{"formula": "hexagonal Lu₃Zn₄Si₂", "sg": "No. 189", "xc": "DFT-PBEsol", "formation enthalpy [eV per atom]": -0.6}
{"formula": "monoclinic VTaSe₄", "sg": "No. 13", "xc": "DFT-r2SCAN", "remark": "doubtful; without LO-TO splitting", "highest optical phonon frequency at Γ [cm^-1]": 244}
{"formula": "UPt2Sn", "sg": "P63/mmc", "case": "+1.6% biaxial strain in the (0001) plane", "xc": "WC", "density of states within about 0.2 eV of the Fermi energy [states/eV per atom]": 1.593, "degree of spin polarisation around EF [%]": 43.23, "max. atomic spin moment ms [Bohr magnetons]": 1.220}
{"formula": "Sc4GaN5", "sg": "I4/m", "xc": "DFT-r2SCAN", "volumetric mass density [g/cc]": 4.771, "average nearest-neighbor distance [angstrom]": 2.211, "cell length a [angstrom]": 7.046, "cell length c [angstrom]": 4.481, "average distance from the Ga site to its 6 nearest neighbors [angstrom]": 2.218}
{"formula": "Ti3Al", "sg": "P63/mmc", "case": "+1% biaxial strain in the (11-20) plane", "xc": "DFT-r2SCAN", "E_strained − E_unstrained [meV per atom]": 2.274, "average in-plane stress (σxx + σyy)/2 (tensile > 0) [GPa]": 2.226}
{"formula": "rhombohedral RbLi₂YCl₆", "sg": "No. 148", "xc": "DFT-PBEsol", "B0 [GPa]": 16}
{"formula": "tetragonal BaSrCo₄P₈", "sg": "No. 123", "xc": "SevenNet-l3i5 (machine-learned potential)", "mean atomic volume [Å3/atom]": 17}
{"formula": "rhombohedral ordered AlP₀.₅As₀.₅", "sg": "No. 160", "xc": "DD-RSH-CAM", "theoretical electronic band gap [eV]": 2.1}
{"formula": "simple cubic bismuth", "sg": "No. 221", "xc": "WC", "mean atomic volume [Å3/atom]": 34, "measured": "Bi (R-3m): volume 35.39 Å³/atom (diffraction)"}
{"formula": "tetragonal ordered Al₀.₈Ga₀.₂As", "sg": "No. 82", "xc": "LAK", "theoretical electronic band gap [eV]": 2.1}
{"formula": "tetragonal Li₄Cu₃", "sg": "No. 139", "xc": "DFT-PBEsol", "mean atomic volume [Å3/atom]": 14}
{"formula": "orthorhombic CaLaCo₂Si₄", "sg": "No. 38", "xc": "DFT-HSE06", "theoretical electronic band gap [eV]": 0.0}
{"formula": "tetragonal Ca₂Ir₄InSi₃", "sg": "No. 115", "xc": "DFT-HSE06", "formation enthalpy [eV per atom]": -0.8}
{"formula": "monoclinic ordered Si₀.₅Ge₂.₅N₄", "sg": "No. 6", "case": "+5.4% shear strain between [001] and [010]", "xc": "DFT-HSE06", "theoretical electronic band gap [eV]": 4.2}
{"formula": "tetragonal VAsO₅ (vanadyl arsenate)", "sg": "No. 129", "xc": "rev-vdW-DF2", "orientationally averaged effective hole mass (harmonic average) [m0]": 1.750, "median photon energy hν for optical transitions [eV]": 5.541}
{"formula": "monoclinic Ag₂AlGaO₄", "sg": "No. 12", "case": "on the lattice of Ag2CrGaO4", "xc": "DFT-HSE06", "theoretical electronic band gap [eV]": 2.4}